Calculated properties

La2Cu4GeSb3 [P-4m2] by r2SCAN meta-GGA → E_f -0.60 eV per atom
Ba2Cu2BiAs [P-6m2], P-6m2 order with 50% unlike pairs by r2SCAN meta-GGA → E_f -0.78 eV per atom
Zr3Fe2Rh [P4/mmm] by GGA-PBEsol → E_f -0.42 eV per atom
Sc2SSe2 [C2/m] by PET-MAD-S 1.6 (machine-learned potential) → E_f -2.06 eV per atom
Pb2MgSn2S5 [R-3m] by HSE06 hybrid DFT → E_f -0.61 eV per atom
Mn4CoCu7Al4 [P-43m] by GGA-PBEsol → E_f -0.12 eV per atom
FeCoNi4 [P21/m] by r2SCAN meta-GGA → E_f -0.05 eV per atom
InAl5PSb5 [P3m1] by GGA-PBEsol → E_f -0.13 eV per atom
LaCuSeSO8 [P3m1] by GGA-PBEsol → E_f -1.51 eV per atom
Nb2CoNi2Si4 [P3m1] by PET-OMat-S (machine-learned potential) → E_f -0.21 eV per atom
Ca2Cu3AlSn4 [P-4m2] by optB88-vdW (remark: doubtful: it includes the strain energy of another functional's geometry) → E_f -0.29 eV per atom
ε-Cu3Sn [Pmmn] by r2SCAN meta-GGA → E_f 0.03 eV per atom; vs experiment: formation enthalpy -32.8 kJ/mol, or -0.085 eV/atom (orthorhombic Cu3Ti type)
cubic BaTiO3 [Pm-3m] by HSE06 hybrid DFT → E_f -3.27 eV per atom; vs experiment: BaTiO3 (P4mm): formation enthalpy -1660 kJ/mol (298 K, Barin's thermochemical tables)
InBiSe2 [Cm] by HSE06 hybrid DFT (remark: doubtful: it includes the strain energy of another functional's geometry) → E_f -0.37 eV per atom
Ti5Co4Cu [P4/mmm] by r2SCAN meta-GGA (remark: doubtful: it includes the strain energy of another functional's geometry) → E_f -0.33 eV per atom
OsSb6O12 [R-3] by DFT-LDA (remark: doubtful: it includes the strain energy of another functional's geometry) → E_f -1.39 eV per atom
PbTe3 [P4/nmm] by DFT-LDA (remark: doubtful: it includes the strain energy of another functional's geometry) → E_f -0.10 eV per atom
NaAgTa2N4 [C2], C2 order by GGA-PBEsol (remark: doubtful: it relaxed to a cell whose proportions differ from the given one's by over 8%) → E_f -0.70 eV per atom
Ir3Au2 [R-3m] by BLYP (remark: doubtful: it includes the strain energy of another functional's geometry) → E_f 0.37 eV per atom
BaMg2Ag3 [P4/mmm] by HSE06 hybrid DFT → E_f -0.14 eV per atom
Co5NiGe4 [Pm] by r2SCAN meta-GGA (remark: doubtful: it includes the strain energy of another functional's geometry) → E_f -0.04 eV per atom
Al3BP4 [Amm2] by GGA-PBEsol → E_f -0.35 eV per atom
Mn2P2O7 [P21/c] by SCAN (remark: doubtful: it includes the strain energy of another functional's geometry) → E_f -2.42 eV per atom
SrPb4Se4S [Immm] by HSE06 hybrid DFT → E_f -0.93 eV per atom
LaIrGa2 [Cmcm] by r²SCAN+SOC (remark: doubtful: it includes the strain energy of another functional's geometry) → E_f -0.81 eV per atom
Sn7S6Se [R-3] by mBEEF (remark: doubtful: it includes the strain energy of another functional's geometry) → E_f -0.31 eV per atom
Sr2HfBiO6 [P21/c] by SevenNet-l3i5 (machine-learned potential) → E_f -2.58 eV per atom
Hf4CN2 [P1], P1 order with 75% unlike pairs by MACE-MPA-0 (machine-learned potential) → E_f -1.35 eV per atom
Mg5Ag6Pb [Immm] by GGA-PBEsol → E_f -0.18 eV per atom
Sr2HfNbS6 [P4/mmm] by HSE06 hybrid DFT (remark: doubtful: it includes the strain energy of another functional's geometry) → E_f -1.62 eV per atom
HgZnSe2 [Ima2] by MS0 (remark: doubtful: it includes the strain energy of another functional's geometry) → E_f -0.43 eV per atom
ZrMo2C2 [Immm] by r2SCAN meta-GGA → E_f -0.45 eV per atom